Simulation summary

Compound	Symmetry	System	Method	Remark	Result	experiment
monoclinic W3Ti2Si4	C2/m	-	DFT (r2SCAN)	-	mass per unit volume 9.673 g/cc; mean nearest-neighbour (NN) spacing 2.571 Å; unit-cell edge length a 12.30 Å; cell length b 4.586 Å; lattice parameter c 4.801 Å; lattice angle β of the conventional cell 105.6 degrees	-
trigonal Zn6S4SeTe	P3m1	-	DFT-PBE	-	mean atomic volume 22 A^3/atom	-
cubic perovskite SrNbO3	Pm-3m	under biaxial strain of -2.4% in the (001) plane	SCAN	doubtful: the k-mesh, or the interpolation on it, may be too coarse	N(E_F) 0.237 states/eV per atom	-
L12 PdCu3	-	under biaxial strain of +2% in the (001) plane	DFT-PBEsol	-	mean atomic volume 12 A^3/atom	unstrained PdCu3 (Pm-3m): volume 12.56 Å³/atom (diffraction)